Task: estimate the PET-OMat, Reuss's bound at 300 K, on a structure that the potential relaxed and DFT didn't result for EuIrGe3 [I4mm].
Answer: bulk modulus 82 GPa
Experimentally, it has a bulk modulus of 100 GPa (powder, 295 K, synchrotron XRD to 38 GPa in neon).

Task: estimate the PET-OMat, Reuss's bound at 300 K, on a structure that the potential relaxed and DFT didn't result for hexagonal MgEu9B20O41S2 [No. 176].
Answer: bulk modulus 102 GPa

Q: What does vdW-DF3-opt2 give for zinc-blende AlAs [F-43m]?
A: The bulk modulus is 69 GPa.
As measured, it has a bulk modulus of 77.9 GPa (zincblende).

Task: estimate the HSEsol result for LiAlSi2O6 [C2/c].
Answer: bulk modulus 150 GPa
Measurements on LiAlSi2O6 (C2/c) find a bulk modulus of 138.3 GPa (low-pressure clinopyroxene C2/c, single crystal, single-crystal X-ray diffraction compression).

Task: estimate the B3LYP result for karrooite (Ti2MgO5).
Answer: bulk modulus 173 GPa
In experiments on it, the bulk modulus is 158 GPa (karrooite (pseudobrookite type), disordered cations, K' fixed at 4, high-pressure X-ray diffraction).

Q: What does BLYP give for delafossite CoPdO2 [R-3m]?
A: The bulk modulus is 181 GPa.
As measured, it has a bulk modulus of 224 GPa (3-layer polytype, powder, high-pressure XRD to 10 GPa).

Task: estimate the MS2 result for yttrium gallium garnet (Ga5Y3O12).
Answer: bulk modulus 171 GPa
Measurements on it find a bulk modulus of 175 GPa (garnet, single crystal, from measured elastic constants, Brillouin scattering).

Q: What does PET-OMAD, Reuss's bound at 300 K, on a structure that the potential relaxed and DFT didn't give for zircon-type ZrSiO4?
A: The bulk modulus is 203 GPa.
In experiments on it, the bulk modulus is 233.3 GPa (zircon, 293 K, resonant ultrasound spectroscopy).